First-principles data

When ordered Sn0.125Si0.875 [P3m1, no. 156] is calculated with LDA, the volume is 21 Å³ per atom. We ran PET-OMat-S (machine-learned potential) on Cd5NiO6 [C2/m, no. 12] and found that its volume is 13 Å³ per atom. We ran rVV10 on 1T-NbSe2 [P-3m1, no. 164] (external pressure of 8 GPa) and found that its volume is 20 Å³ per atom. When NbSe2 (P-6m2) at ambient pressure is measured, the volume is 22.24 Å³/atom (diffraction). We ran rMS-RPBEl on chalcopyrite ZnSnP2 [I-42d, no. 122] and found that its volume is 23 Å³ per atom. When Na4BaP2 [R-3m] is calculated with r²SCAN, the volume is 25 Å³ per atom. When Rb2KTcO4 [I-4, no. 82] (external pressure of 5 GPa) is calculated with optB88-vdW, the volume is 18 Å³ per atom. We ran HSE12 on MoCo2NiAl2 [I4mm, no. 107] (remark: doubtful: it relaxed to a cell whose proportions differ from the given one's by over 8%) and found that its volume is 13 Å³ per atom. We ran PET-OMat-S (machine-learned potential) on Y3Hg2In [P4/mmm] and found that its volume is 26 Å³ per atom. When half-Heusler MgPtSb [F-43m] is calculated with LDA, the volume is 20 Å³ per atom. We ran r²SCAN on Ti3HfCN3 [P4/mmm, no. 123] and found that its volume is 10 Å³ per atom. When RhPtCuAl [Pmmm, no. 47] is calculated with HSE06, the volume is 13 Å³ per atom. When Cu3AsSe3S [R3m, no. 160] (external pressure of 2 GPa) is calculated with LDA, the volume is 19 Å³ per atom. We ran OFR2 on AlB2-type MnB2 [P6/mmm] and found that its volume is 8 Å³ per atom. Experimentally, it has a volume of 7.93 Å³/atom (diffraction). When GeBi2Te4 [R3m, no. 160] is calculated with optB88-vdW, the volume is 34 Å³ per atom. In experiments on GeBi2Te4 (R-3m), the volume is 29.61 Å³/atom (diffraction). We ran PBEsol on monoclinic Cu2SiS3 [Cc] (+2.4% uniaxial strain along [001]) and found that its volume is 17 Å³ per atom. When tungstenite (WS2) [P6_3/mmc, no. 194] is calculated with PET-OMAD-S+D3(BJ) (machine-learned potential), the volume is 17 Å³ per atom. In the lab, WS2 (P63/mmc) shows a volume of 17.68 Å³/atom (diffraction). We ran HSE06 on SrYAuSeTe2 [Cmcm] and found that its volume is 29 Å³ per atom. When Mn2Fe2PdNi [P2/m, no. 10] is calculated with r²SCAN (remark: doubtful: two programs disagree under PBEsol), the volume is 13 Å³ per atom. We ran TM on ordered Cs2Sr2As0.5P0.5Bi [I4mm, no. 107] and found that its volume is 44 Å³ per atom. When SnGe3O8 [Immm] is calculated with PET-OMAD-S+D3(BJ) (machine-learned potential), the volume is 10 Å³ per atom. When RuPdNi2Si8 [P4/mmm, no. 123] is calculated with r²SCAN, the volume is 14 Å³ per atom. When V2Rh3 [Immm, no. 71] (external pressure of 16 GPa) is calculated with r²SCAN, the volume is 13 Å³ per atom. When V2CSb [P6_3/mmc, no. 194] is calculated with HSE06, the volume is 13 Å³ per atom. When SrAuCuGe2 [I-4m2, no. 119] ((001) biaxial strain, ε = +2.25%) is calculated with r²SCAN, the volume is 21 Å³ per atom. When TaNb6Zn [Pm-3, no. 200] is calculated with BLYP, the volume is 19 Å³ per atom. We ran r²SCAN on SrLi2PtPb [I4mm, no. 107] and found that its volume is 23 Å³ per atom. When TlInCl4Br2 [P1, no. 1] is calculated with r²SCAN+D3(BJ), the volume is 29 Å³ per atom. When Pb7Sn3 [C2/m, no. 12] is calculated with r²SCAN, the volume is 30 Å³ per atom. We ran r²SCAN-L on ScCoRhSi2 [I-4m2, no. 119] and found that its volume is 15 Å³ per atom. When Na2GeN2 [I4/mmm] (-0.75% biaxial strain in the (100) plane) is calculated with SOGGA, the volume is 16 Å³ per atom. When CsCl-type LiPd is calculated with HSE06, the volume is 13 Å³ per atom. Measurements on it find a volume of 13.19 Å³/atom (diffraction). When ordered AlP0.5As0.25Sb0.25 [R3m, no. 160] ((0001) biaxial strain, ε = +1.5%) is calculated with PET-OMAD-S (machine-learned potential), the volume is 23 Å³ per atom.